Simulation summary

formula	symmetry	system	method	remark	result	experimental value
zinc-blende InSb	-	(001)-plane biaxial strain: +3%	WC	-	volume per atom 35 Å³ per atom	unstrained InSb (F-43m): volume 33.98 Å³/atom (diffraction)
Sc5LaN6	P-3m1	-	r2SCAN+SOC	-	E_f -2.0 eV/atom	-
AlAgSTe	Cc	-	DFT-PBEsol	-	E_f -0.5 eV/atom	-
Zn3STe2	P63mc	-	DFT-PBEsol	-	wavenumber of the lowest-lying optical phonon at the Brillouin zone centre (negative if imaginary) 26.91 cm⁻¹; lattice thermal conductivity at 300 K, averaged over x, y and z 6.761 W/(m·K); κ_ph(300 K) perpendicular to the c axis 7.241 W/(m·K); c-axis lattice thermal conductivity at 300 K 5.802 W/(m·K); average κ_L at 300 K (isotopically pure) 6.966 W/(m·K)	-
PtCl2Br2	P2/m	-	r2SCAN+D3(BJ)	doubtful	volume per atom 24 Å³ per atom	-
RbO2Cl	Cmcm	+3.6% shear strain between [001] and [100]	DFT (r2SCAN)	-	strain energy E_s 0.461 meV per atom; shearing stress 0.206 GPa	-
ordered ScSe0.5Te0.5	R-3m	-	AM05	-	electronic density of states near the Fermi level (within about 0.2 eV) 0.557 states/eV per atom; mean Fermi speed 3.311 10⁵ m/s	-
B2NP	R3m	(0001)-plane biaxial strain: -0.75%	HISS	-	calculated minimum direct band gap 2.901 eV; strain energy E_s 1.818 meV per atom; direction-averaged in-plane stress σ_ip (positive for tension) -4.568 GPa	-
CuAl6Ge2	P-62m	-	DFT (LDA)	-	volume per atom 16 Å³ per atom	-
ordered Mg0.5Cd0.25Zn0.25Se0.5S0.5	Cm	-	DFT (r2SCAN)	-	average nearest-neighbor distance around Se (CN = 4) 2.555 Å; average nearest-neighbor distance around S (CN = 4) 2.463 Å	-
Ni5Ta	Cmmm	-2.25% biaxial strain in (001), no Poisson relaxation	EAM (force field)	without LO-TO splitting	highest phonon wavenumber at q = 0 (without LO–TO splitting) 326 cm⁻¹	-
Rb2SnZn2Te4	C2/m	-	PET-OMAD-S (machine-learned potential)	-	polycrystalline shear modulus in the Voigt-Reuss-Hill approximation 12.24 GPa; Hill-averaged Young's modulus 30.92 GPa; polycrystalline Poisson's ratio ν (Hill average) 0.264; polycrystalline P-wave velocity 2.709 km s⁻¹; aggregate shear-wave velocity V_S 1.536 km s⁻¹; θ_D from elastic constants 158.3 K	-